Computed values

In experiments on SnMgO3 (phase not stated), the optical gap is 3.38 eV (film, direct allowed, spray-deposited from 1:1 Mg:Sn solution, annealed at 500 C, Tauc plot).
Q: What does PW91 give for an indium-for-tin substitution in ilmenite-type SnMgO<sub>3</sub> in R-3 (1 in 8)?
A: The calculated maximum bandgap in the neighbourhood of the Fermi energy is 2.722 eV and the calculated energy gap between occupied and unoccupied states is 0.000 eV.

Q: What does GGA-PBE give for a tin-for-indium substitution in a sheet of InSe (1 in 24)?
A: The calculated maximum bandgap in the neighbourhood of the Fermi energy is 1.285 eV and the calculated energy gap between occupied and unoccupied states is 0.000 eV.

Task: estimate the HSE result for Al<sub>5</sub>InN<sub>6</sub> in P3m1.
Answer: calculated maximum bandgap in the neighbourhood of the Fermi energy 2.629 eV and calculated energy gap between occupied and unoccupied states 2.629 eV

Q: What does SCAN give for RuOsAs<sub>4</sub> in P2/m?
A: The calculated maximum bandgap in the neighbourhood of the Fermi energy is 0.726 eV and the calculated energy gap between occupied and unoccupied states is 0.726 eV.

Q: What does HSEsol give for a copper-for-cadmium substitution in MgCdS<sub>2</sub> in P3m1 (1 in 9)?
A: The calculated maximum bandgap in the neighbourhood of the Fermi energy is 1.643 eV, the calculated energy gap between occupied and unoccupied states is 1.037 eV, the net spin magnetisation per cell is 1 μ_B and the maximum spin magnetic moment on a single atom is 0.504 μ_B.

Task: estimate the PBE+D3(BJ) result for GaIn<sub>3</sub>TeSe<sub>3</sub> in P3m1.
Answer: calculated maximum bandgap in the neighbourhood of the Fermi energy 0.410 eV and calculated energy gap between occupied and unoccupied states 0.410 eV

Task: estimate the HSEsol result for a neutral vacant nitrogen site (site 1 of 5) in Al<sub>2</sub>B<sub>3</sub>N<sub>5</sub> in Cm (30-atom cell).
Answer: calculated maximum bandgap in the neighbourhood of the Fermi energy 2.501 eV and calculated energy gap between occupied and unoccupied states 0.000 eV

Q: What does PBE0 give for SnHfSSe<sub>3</sub> in P3m1?
A: The calculated maximum bandgap in the neighbourhood of the Fermi energy is 1.875 eV and the calculated energy gap between occupied and unoccupied states is 1.875 eV.

As measured, undoped AlP (phase not stated) has a band gap of 2.5 eV (indirect, at low temperature).
Q: What does GGA-PBE give for a zinc-for-aluminum substitution in AlP in I-4m2 (under -2% of biaxial strain in the (001) plane, 1 in 16)?
A: The calculated maximum bandgap in the neighbourhood of the Fermi energy is 1.358 eV and the calculated energy gap between occupied and unoccupied states is 0.000 eV.

When undoped Si (adamantine, Fd-3m) is measured, the band gap is 1.12 eV (300 K).
Task: estimate the GGA-PBE result for P substituting for Si in diamond cubic Si in Fd-3m (1.85% P).
Answer: calculated maximum bandgap in the neighbourhood of the Fermi energy 0.501 eV and calculated energy gap between occupied and unoccupied states 0.000 eV

Task: estimate the GGA-PBEsol result for an yttrium-for-barium substitution in Pt<sub>2</sub>BaS<sub>3</sub> in P4<sub>1</sub>2<sub>1</sub>2 (1 in 4).
Answer: calculated maximum bandgap in the neighbourhood of the Fermi energy 0.911 eV and calculated energy gap between occupied and unoccupied states 0.000 eV

Task: estimate the HSE result for V substituting for Ti (site 2 of 2) in BaSr2Ti3O9 in P-3m1 (1 in 6).
Answer: calculated maximum bandgap in the neighbourhood of the Fermi energy 1.972 eV and calculated energy gap between occupied and unoccupied states 0.000 eV

Task: estimate the HSE result for orthorhombic FeS<sub>2</sub>.
Answer: calculated maximum bandgap in the neighbourhood of the Fermi energy 2.391 eV and calculated energy gap between occupied and unoccupied states 2.391 eV

Task: estimate the GGA-PBEsol result for neutral interstitial hydrogen in ZrHf<sub>3</sub>O<sub>8</sub> in I-42m (24-atom cell).
Answer: calculated maximum bandgap in the neighbourhood of the Fermi energy 3.801 eV and calculated energy gap between occupied and unoccupied states 0.000 eV

In experiments on unstrained WSe2 (2H, P63/mmc), the band gap is 1.2 eV.
Q: What does GFN1-xTB (tight binding) give for 2H-WSe<sub>2</sub> in P6<sub>3</sub>/mmc (under +0.8% of biaxial strain in the (0001) plane)?
A: The calculated maximum bandgap in the neighbourhood of the Fermi energy is 1.358 eV and the calculated energy gap between occupied and unoccupied states is 1.358 eV.

Q: What does PBEsol0 give for an oxygen-for-nitrogen substitution (next to 3 Si) in Sn<sub>3</sub>Si<sub>3</sub>N<sub>8</sub> in P-6 (1 in 16)?
A: The calculated maximum bandgap in the neighbourhood of the Fermi energy is 2.112 eV and the calculated energy gap between occupied and unoccupied states is 0.000 eV.